First-principles data

rhombohedral Ge4SSeTe2 in #160, under an applied pressure of 4.5 GPa | HSE06 | calculated bandgap 0.43 eV
monoclinic Si6CSn2Ge3 in #5, +0.8% (001) biaxial strain | HSE06 | calculated bandgap 0.48 eV
triclinic InBiTa2O8 in #2 | N12 | calculated bandgap 3.19 eV
rhombohedral CdScAsSe in #160 | GW (G₀W₀@r²SCAN) | calculated bandgap 2.42 eV
GaB2N2P in I-4m2, +2.4% biaxial strain in the (001) plane | PBEsol | calculated bandgap 0.78 eV
trigonal LaGeTaO6 in #163 | HSE06 | calculated bandgap 5.31 eV
LaOBr in P4/nmm, at 1 GPa | TASK | calculated bandgap 5.17 eV; vs experiment: LaOBr (P4/nmm) at ambient pressure: band gap = 5.35 eV (powder, diffuse reflectance)
rhombohedral MgZnO2 in #166 | HSE12 | calculated bandgap 4.96 eV; vs experiment: Mg0.5Zn0.5O (alloy): band gap = 4.5 eV (film, metastable solid solution)
orthorhombic Ca2Ag3 in #71, fixed Ca2Pd3 cell | r²SCAN+rVV10 | calculated bandgap 0.00 eV
TiSe2Br2 in C2/m | rVV10 | calculated bandgap 0.65 eV
rhombohedral Ti2VMo2 in #166 | HISS | calculated bandgap 0.00 eV
KLaS2 in R-3m | CAM-B3LYP | calculated bandgap 6.38 eV; vs experiment: KLaS2 (R-3m): band gap = 3.82 eV (doped, band edge in photoluminescence excitation)
CdPd2Cu in Fm-3m, on the lattice of ZnPd2Cu | HSE06 | calculated bandgap 0.00 eV
HfSeTe in P3m1, +3% biaxial strain in the (0001) plane, other dimensions held | HSE06+D3(BJ) | calculated bandgap 0.52 eV
orthorhombic TaTiMo2 in #65 | HISS | calculated bandgap 0.00 eV
monoclinic YScAlN3 in #12 | RS-DDH | calculated bandgap 1.28 eV